Formula & Symmetry & System & Method & Result & experiment \\
\hline
InGaN2 (indium gallium nitride) & P-4m2 & at a pressure of 5 GPa & PBEsol+D3(BJ) & calculated smallest direct gap 0.464 eV & In0.5Ga0.5N (alloy, wurtzite, P63mc): band gap = 1.75 eV (film, 295 K, optical absorption) \\
Ga2AlN3 & P3m1 & at 5 GPa & rSCAN & calculated smallest direct gap 3.129 eV & Ga2AlN3 (alloy, P63mc): band gap = 4.09 eV (film, photoluminescence peak) \\
In3BP3As & Amm2 & - & hybrid DFT (HSE06) & calculated smallest direct gap 0.740 eV & - \\
Sb2Se2Te & R-3m & -3% uniaxial strain along [11-20], other dimensions held & HSE12s+SOC & calculated smallest direct gap 0.308 eV & - \\
stannite Ag2CdSnS4 & - & with the lattice vectors of Ag2ZnSnS4 & hybrid DFT (HSE06) & calculated smallest direct gap 1.482 eV & - \\
Sr4ZrPb3O12 (strontium zirconium lead oxide) & P-1 & (010) biaxial strain, ε = -1.6% & HISS & calculated smallest direct gap 2.920 eV & - \\
KPSSe2 & Immm & - & hybrid DFT (HSE06) & calculated smallest direct gap 2.161 eV & - \\
Rb2HfCl2I4 & C2/m & uniaxial strain ε = -1% along [100] & hybrid DFT (HSE06) & calculated smallest direct gap 3.436 eV & - \\
KLaO2 & R-3m & at 7.5 GPa & PBE0@PBE & calculated smallest direct gap 5.943 eV & - \\
Sb2SSeTe & P2_1/m & (010) biaxial strain, ε = +1% & HSE06+D3(BJ) & calculated smallest direct gap 0.463 eV; energy relative to the unstrained cell 1.160 meV/atom; mean in-plane stress, positive in tension 0.637 GPa & - \\
RbYS2 & P-3m1 & - & DFT (PBEsol) & calculated smallest direct gap 2.649 eV & - \\
Rb2NbSeI2Br3 & Fmm2 & - & r²SCAN+D3(BJ)-ATM & calculated smallest direct gap 1.103 eV & - \\
AlAsO4 & Cmmm & - & ωB97X & calculated smallest direct gap 8.807 eV & - \\
ZnPb3S3Se & R3m & - & LAK & calculated smallest direct gap 1.173 eV & - \\
RbCdSbBr3Cl3 & P1 & uniaxial strain ε = +1.6% along [100] & r²SCAN0+SOC & calculated smallest direct gap 4.540 eV & - \\
W3Se2Te4 & P-6m2 & uniaxial strain ε = -0.8% along [0001] & HLE17 & calculated smallest direct gap 0.150 eV & - \\